Calculated properties

When magnesium cadmium telluride (Mg₂Cd₃Te₅) (space group I4̄m2, no. 119) is calculated with hybrid DFT (HSE06), the computed minimum direct energy gap is 2.142 eV. As measured, Cd0.6Mg0.4Te (alloy, F-43m) has a band gap of 2.35 eV (film, 5 K).
We ran DFT (PBEsol) on manganese cobalt aluminum germanide (Mn₁₂Co₄Al₁₅Ge) (space group I4mm, no. 107) and found that its density of states within about 0.4 eV of the Fermi energy is 0.543 states/eV per atom, its spin polarisation in the vicinity of the Fermi level is -31.47 % and its largest atomic spin magnetic moment is 2.262 μB.
We ran HSEsol on the Pt-Pd compound Pt₅Pd₃ (space group P4/mmm, no. 123) and found that its density of states within about 0.2 eV of the Fermi energy is 1.275 states/eV per atom.
When a neutral S vacancy (site 3 of 4) in TaTi2SnS8 (space group C2/m) (24-atom cell) is calculated with r²SCAN+D3(BJ), the density of states within about 0.4 eV of the Fermi energy is 0.368 states/eV per atom.
We ran hybrid DFT (HSE06) on a neutral Al-on-Ca antisite in CaAuAl (space group Pnma) (24-atom cell) and found that its density of states within about 0.4 eV of the Fermi energy is 0.353 states/eV per atom.
When a (100) slab of BaBiS₂F (space group P4/nmm, no. 129) (4.2 Å film) is calculated with hybrid DFT (HSE06), the computed band gap is 2.2 eV.
We ran DFT (r2SCAN) on the Sc-Hf-Ga compound Sc₂HfGa₅ (space group I4mm, no. 107) and found that its a-axis lattice constant is 6.322 Å and its unit cell dimension c is 7.155 Å.
When the (010) surface of BaSn5Te6 (space group C2/m) (20.4 Å film) is calculated with r²SCAN+SOC (remark: doubtful: it includes the strain energy of another functional's geometry), the surface energy γ is 0.3 J/m².
We ran MACE-MPA-0+D3(BJ) (machine-learned potential) on yttrium aluminum gallium oxide (Y₂AlGaO₆) (space group P2₁/c, no. 14) and found that its mean atomic volume is 11 Å³/atom.
We ran MACE-MPA-0 (machine-learned potential) on Ga₈AsP₃Sb₄ (space group C2/m, no. 12) and found that its polycrystalline transverse sound velocity is 2.009 km s⁻¹ and its Debye temperature from elastic wave velocities is 243.7 K.
When barium lanthanum ruthenium oxide (Ba₂LaRuO₆) (space group R3̄, no. 148) is calculated with hybrid DFT (HSE06) (remark: not the ground state), the computed maximum bandgap in the neighbourhood of the Fermi energy is 2.230 eV, the computed electronic gap between occupied and empty levels is 2.230 eV and the largest atomic spin magnetic moment is 1.884 μB. Measurements on Ba2LaRuO6 (P-1) find an ordered moment of 1.96 μB (powder, for Ru, neutron diffraction).
We ran PBEsol+DMFT on the Ir-Rh-Pt compound IrRh₂Pt (space group R3̄m, no. 166) and found that its maximum PM-phase persistent d-shell moment is 0.136 μB, its maximum short-time (τ = 0) d-shell moment is 1.293 μB and its m*/m_band is 1.128.